Computed values

## HfZrS6 (Pm)
G0W0 from r2SCAN results
onset energy of fast electron-initiated impact ionization (G0W0): 6.19 eV
calculated G₀W₀ QP energy gap taken as input to the ionization rates: 2.25 eV
onset energy of fast impact ionization for holes (G0W0): 4.5 eV
G0W0 quasiparticle lifetime of electrons 15 eV above the conduction band minimum: 0.60 fs

## NaAsTe2 (C2)
G0W0 from r2SCAN results
onset energy of fast electron-initiated impact ionization (G0W0): 3.42 eV
calculated G₀W₀ QP energy gap taken as input to the ionization rates: 1.06 eV
onset energy of fast impact ionization for holes (G0W0): 2.6 eV
G0W0 quasiparticle lifetime of electrons 15 eV above the conduction band minimum: 0.48 fs

## orthorhombic S3 Sn1 Zr1 (Pnma)
G0W0 from r2SCAN results
onset energy of fast electron-initiated impact ionization (G0W0): 4.99 eV
calculated G₀W₀ QP energy gap taken as input to the ionization rates: 1.53 eV
onset energy of fast impact ionization for holes (G0W0): 4.3 eV
G0W0 quasiparticle lifetime of electrons 15 eV above the conduction band minimum: 0.51 fs
measured: band gap = 1.21 eV (powder, optical measurement)

## tetragonal B1 Nb1 O4 (I41/amd)
G0W0 from r2SCAN results
onset energy of fast electron-initiated impact ionization (G0W0): 8.36 eV
calculated G₀W₀ QP energy gap taken as input to the ionization rates: 4.43 eV
onset energy of fast impact ionization for holes (G0W0): 6.1 eV
G0W0 quasiparticle lifetime of electrons 15 eV above the conduction band minimum: 1.90 fs

## cubic Ga1 In3 Sb4 (P-43m)
G0W0 from r2SCAN results
onset energy of fast electron-initiated impact ionization (G0W0): 4.82 eV
calculated G₀W₀ QP energy gap taken as input to the ionization rates: 0.32 eV
onset energy of fast impact ionization for holes (G0W0): 3.6 eV
G0W0 quasiparticle lifetime of electrons 15 eV above the conduction band minimum: 0.48 fs

## CaCdF4 (I41/amd)
G0W0 from r2SCAN results
onset energy of fast electron-initiated impact ionization (G0W0): 15.06 eV
calculated G₀W₀ QP energy gap taken as input to the ionization rates: 8.30 eV
onset energy of fast impact ionization for holes (G0W0): 17.3 eV
G0W0 quasiparticle lifetime of electrons 15 eV above the conduction band minimum: 8.69 fs

## cubic Al1 As4 In3 (P-43m)
G0W0 from r2SCAN results
onset energy of fast electron-initiated impact ionization (G0W0): 5.75 eV
calculated G₀W₀ QP energy gap taken as input to the ionization rates: 1.10 eV
onset energy of fast impact ionization for holes (G0W0): 4.3 eV
G0W0 quasiparticle lifetime of electrons 15 eV above the conduction band minimum: 0.50 fs

## P (P-3m1)
G0W0 from r2SCAN results
onset energy of fast electron-initiated impact ionization (G0W0): 5.22 eV
calculated G₀W₀ QP energy gap taken as input to the ionization rates: 1.08 eV
onset energy of fast impact ionization for holes (G0W0): 4.8 eV
G0W0 quasiparticle lifetime of electrons 15 eV above the conduction band minimum: 0.48 fs
measured: P (black phosphorus (orthorhombic), Cmce): band gap = 0.33 eV (4.4 K, scanning tunneling spectroscopy)

## triclinic O12 Y4 Zr3 (P-1)
G0W0 from r2SCAN results
onset energy of fast electron-initiated impact ionization (G0W0): 9.17 eV
calculated G₀W₀ QP energy gap taken as input to the ionization rates: 6.43 eV
onset energy of fast impact ionization for holes (G0W0): 15.7 eV
G0W0 quasiparticle lifetime of electrons 15 eV above the conduction band minimum: 1.06 fs

## 3R-zirconium dichloride
G0W0 from r2SCAN results
onset energy of fast electron-initiated impact ionization (G0W0): 4.12 eV
calculated G₀W₀ QP energy gap taken as input to the ionization rates: 1.51 eV
onset energy of fast impact ionization for holes (G0W0): 6.2 eV
G0W0 quasiparticle lifetime of electrons 15 eV above the conduction band minimum: 0.51 fs

## BaZnCl4 (Pnna)
G0W0 from r2SCAN results
onset energy of fast electron-initiated impact ionization (G0W0): 11.44 eV
calculated G₀W₀ QP energy gap taken as input to the ionization rates: 7.72 eV
onset energy of fast impact ionization for holes (G0W0): 13.4 eV
G0W0 quasiparticle lifetime of electrons 15 eV above the conduction band minimum: 1.62 fs

## MgHg3S4 (P-43m)
G0W0 from r2SCAN results
onset energy of fast electron-initiated impact ionization (G0W0): 7.14 eV
calculated G₀W₀ QP energy gap taken as input to the ionization rates: 1.48 eV
onset energy of fast impact ionization for holes (G0W0): 4.2 eV
G0W0 quasiparticle lifetime of electrons 15 eV above the conduction band minimum: 0.65 fs

## SnGeO4 (I-4)
G0W0 from r2SCAN results
onset energy of fast electron-initiated impact ionization (G0W0): 12.42 eV
calculated G₀W₀ QP energy gap taken as input to the ionization rates: 5.77 eV
G0W0 quasiparticle lifetime of electrons 15 eV above the conduction band minimum: 3.52 fs

## tetragonal Al1 In2 P3 (I-4m2)
G0W0 from r2SCAN results
onset energy of fast electron-initiated impact ionization (G0W0): 5.52 eV
calculated G₀W₀ QP energy gap taken as input to the ionization rates: 2.23 eV
onset energy of fast impact ionization for holes (G0W0): 4.9 eV
G0W0 quasiparticle lifetime of electrons 15 eV above the conduction band minimum: 0.46 fs

## Mg3WO6 (P21/c)
G0W0 from r2SCAN results
onset energy of fast electron-initiated impact ionization (G0W0): 10.32 eV
calculated G₀W₀ QP energy gap taken as input to the ionization rates: 5.43 eV
onset energy of fast impact ionization for holes (G0W0): 16.8 eV
G0W0 quasiparticle lifetime of electrons 15 eV above the conduction band minimum: 1.85 fs

## 6H-silicon carbide
G0W0 from r2SCAN results
onset energy of fast electron-initiated impact ionization (G0W0): 8.85 eV
calculated G₀W₀ QP energy gap taken as input to the ionization rates: 3.26 eV
onset energy of fast impact ionization for holes (G0W0): 6.9 eV
G0W0 quasiparticle lifetime of electrons 15 eV above the conduction band minimum: 1.12 fs
measured: band gap = 3.0 eV (6H, 300 K)

## rhombohedral Cd4 S3 Se1 (R3m)
G0W0 from r2SCAN results
onset energy of fast electron-initiated impact ionization (G0W0): 8.12 eV
calculated G₀W₀ QP energy gap taken as input to the ionization rates: 1.95 eV
onset energy of fast impact ionization for holes (G0W0): 12.5 eV
G0W0 quasiparticle lifetime of electrons 15 eV above the conduction band minimum: 0.69 fs

## monoclinic Bi4 Ca1 O9 (P2/c)
G0W0 from r2SCAN results
onset energy of fast electron-initiated impact ionization (G0W0): 6.63 eV
calculated G₀W₀ QP energy gap taken as input to the ionization rates: 2.37 eV
onset energy of fast impact ionization for holes (G0W0): 3.6 eV
G0W0 quasiparticle lifetime of electrons 15 eV above the conduction band minimum: 1.24 fs

## chalcopyrite zinc tin phosphide
G0W0 from r2SCAN results
onset energy of fast electron-initiated impact ionization (G0W0): 5.14 eV
calculated G₀W₀ QP energy gap taken as input to the ionization rates: 1.72 eV
onset energy of fast impact ionization for holes (G0W0): 4.6 eV
G0W0 quasiparticle lifetime of electrons 15 eV above the conduction band minimum: 0.49 fs
measured: band gap = 1.66 eV (chalcopyrite, at Γ)

## orthorhombic antimony trisulfide (Pnma)
G0W0 from r2SCAN results
onset energy of fast electron-initiated impact ionization (G0W0): 4.6 eV
calculated G₀W₀ QP energy gap taken as input to the ionization rates: 1.74 eV
onset energy of fast impact ionization for holes (G0W0): 3.9 eV
G0W0 quasiparticle lifetime of electrons 15 eV above the conduction band minimum: 0.48 fs
measured: band gap = 1.7 eV (orthorhombic, 300 K)

## tetragonal In2 Sn1 Te1 (I-42d)
G0W0 from r2SCAN results
onset energy of fast electron-initiated impact ionization (G0W0): 4.22 eV
calculated G₀W₀ QP energy gap taken as input to the ionization rates: 0.23 eV
onset energy of fast impact ionization for holes (G0W0): 3.3 eV
G0W0 quasiparticle lifetime of electrons 15 eV above the conduction band minimum: 0.45 fs

## tetragonal Hg1 Mg1 P4 Si2 (I-4)
G0W0 from r2SCAN results
onset energy of fast electron-initiated impact ionization (G0W0): 4.91 eV
calculated G₀W₀ QP energy gap taken as input to the ionization rates: 2.32 eV
onset energy of fast impact ionization for holes (G0W0): 4.2 eV
G0W0 quasiparticle lifetime of electrons 15 eV above the conduction band minimum: 0.48 fs

## monoclinic K1 O2 Sn1 (P21/c)
G0W0 from r2SCAN results
onset energy of fast electron-initiated impact ionization (G0W0): 8.04 eV
onset energy of fast impact ionization for holes (G0W0): 6.4 eV
G0W0 quasiparticle lifetime of electrons 15 eV above the conduction band minimum: 1.05 fs
calculated G₀W₀ QP energy gap taken as input to the ionization rates: 4.27 eV

## orthorhombic Sb1 Sc1 Se3 (Pnma)
G0W0 from r2SCAN results
onset energy of fast electron-initiated impact ionization (G0W0): 4.6 eV
calculated G₀W₀ QP energy gap taken as input to the ionization rates: 1.72 eV
onset energy of fast impact ionization for holes (G0W0): 4.1 eV
G0W0 quasiparticle lifetime of electrons 15 eV above the conduction band minimum: 0.46 fs

## trigonal Hf1 S1 Se1 (P3m1)
G0W0 from r2SCAN results
onset energy of fast electron-initiated impact ionization (G0W0): 5.45 eV
calculated G₀W₀ QP energy gap taken as input to the ionization rates: 1.80 eV
onset energy of fast impact ionization for holes (G0W0): 4.0 eV
G0W0 quasiparticle lifetime of electrons 15 eV above the conduction band minimum: 0.56 fs

## Ca3MoO6 (R-3)
G0W0 from r2SCAN results
onset energy of fast electron-initiated impact ionization (G0W0): 9.26 eV
calculated G₀W₀ QP energy gap taken as input to the ionization rates: 4.69 eV
onset energy of fast impact ionization for holes (G0W0): 16.1 eV
G0W0 quasiparticle lifetime of electrons 15 eV above the conduction band minimum: 1.25 fs

## orthorhombic O3 Pd1 Sr2 (Immm)
G0W0 from r2SCAN results
onset energy of fast electron-initiated impact ionization (G0W0): 9.96 eV
calculated G₀W₀ QP energy gap taken as input to the ionization rates: 2.17 eV
G0W0 quasiparticle lifetime of electrons 15 eV above the conduction band minimum: 1.27 fs

## tetragonal Se1 Te1 Zn2 (P-4m2)
G0W0 from r2SCAN results
onset energy of fast electron-initiated impact ionization (G0W0): 7.18 eV
calculated G₀W₀ QP energy gap taken as input to the ionization rates: 2.29 eV
onset energy of fast impact ionization for holes (G0W0): 11.0 eV
G0W0 quasiparticle lifetime of electrons 15 eV above the conduction band minimum: 0.63 fs
measured: ZnSe0.5Te0.5 (alloy, F-43m): band gap = 2.12 eV

## CuAu-type InGaP2
G0W0 from r2SCAN results
onset energy of fast electron-initiated impact ionization (G0W0): 5.74 eV
calculated G₀W₀ QP energy gap taken as input to the ionization rates: 1.83 eV
onset energy of fast impact ionization for holes (G0W0): 5.0 eV
G0W0 quasiparticle lifetime of electrons 15 eV above the conduction band minimum: 0.50 fs
measured: InGaP2 (alloy, F-43m): band gap = 1.9 eV (295 K)

## γ-indium(III) selenide (P61)
G0W0 from r2SCAN results
onset energy of fast electron-initiated impact ionization (G0W0): 5.94 eV
calculated G₀W₀ QP energy gap taken as input to the ionization rates: 2.24 eV
onset energy of fast impact ionization for holes (G0W0): 3.8 eV
G0W0 quasiparticle lifetime of electrons 15 eV above the conduction band minimum: 0.58 fs
measured: band gap = 1.81 eV (γ)

## monoclinic In1 S1 Te1 (P21/c)
G0W0 from r2SCAN results
onset energy of fast electron-initiated impact ionization (G0W0): 5.2 eV
calculated G₀W₀ QP energy gap taken as input to the ionization rates: 0.70 eV
onset energy of fast impact ionization for holes (G0W0): 4.1 eV
G0W0 quasiparticle lifetime of electrons 15 eV above the conduction band minimum: 0.54 fs

## monoclinic Be1 Cs2 O2 (P21/c)
G0W0 from r2SCAN results
onset energy of fast electron-initiated impact ionization (G0W0): 8.6 eV
calculated G₀W₀ QP energy gap taken as input to the ionization rates: 5.04 eV
G0W0 quasiparticle lifetime of electrons 15 eV above the conduction band minimum: 2.47 fs